DFT results

Cd2GeO4 in C2/m; DFT-HSE06; volume 11.8 Å³/atom [experimental value: Cd2GeO4 (Pnma): volume = 13.54 Å³/atom (diffraction)]
orthorhombic CuGeO3 in Pmma, +1% biaxial strain in the (001) plane; HSE06+D3(BJ) (remark: not the ground state); volume 11.9 Å³/atom [experimental value: unstrained CuGeO3 (Pmma): volume = 11.95 Å³/atom (diffraction)]
Rh2Re in #63; DFT-PBEsol; volume 13.7 Å³/atom
InCu3Ag2 in #189; DFT-r2SCAN; volume 15.1 Å³/atom
Ga5RhSc in #123; BLYP; volume 18.7 Å³/atom
AgLaMgCa in #216; DFT-r2SCAN; volume 28.5 Å³/atom
ZrN in #189; DFT-PBEsol; volume 12.9 Å³/atom [experimental value: ZrN (Fm-3m): volume = 11.99 Å³/atom (diffraction)]
BiCaBaF in #129; r2SCAN+SOC; volume 30.5 Å³/atom
GaPt3 in #166; PET-OMat-S (machine-learned potential); volume 15.3 Å³/atom [experimental value: GaPt3 (P4/mbm): volume = 14.76 Å³/atom (diffraction)]
Ga2Se2S in #8; r2SCAN+rVV10; volume 22.2 Å³/atom
Ga2BeTe3Se in #1; DFT-r2SCAN; volume 27.3 Å³/atom
In5Mg3Pt4 in #215; DFT (LDA); volume 20.5 Å³/atom
Cu6WTi2 in #191; EAM (force field); volume 13.8 Å³/atom
ScTe in #194, ε_biax = +0.8% in the (0001) plane; r2SCAN+SOC; volume 25.6 Å³/atom [experimental value: unstrained ScTe (P63/mmc): volume = 24.71 Å³/atom (293 K, diffraction)]
PdY in #63, uniaxial strain ∥ [010]: -2.4%; OFR2; volume 21.6 Å³/atom
NiCu5Pt2 in #139, ε_biax = -1% in the (100) plane; BEEF-vdW; volume 13.0 Å³/atom